Within PBEsol+U, CsNiCl3 [#194] (ε_[0001] = +2.4%, uniaxial) is found to have a volume of 26 Å³ per atom. As measured, unstrained CsNiCl3 (P63/mmc) has a volume of 25.93 Å³/atom (100 K, diffraction).
A sheet of WTeO was studied in PBEsol (remark: without LO-TO splitting), where its top optical phonon equals 605 cm⁻¹.
La3Ti2N3O4 [#119] (-4.5% biaxial strain parallel to (001)) was studied in PBEsol, where its mean electron mass equals 0.47 electron masses.
Ti2WSi2Ge4 [C2] (+2.4% uniaxial strain along [010]) was studied in LDA, where its density of states within about 0.2 eV of the Fermi level equals 0.317 states/eV per atom.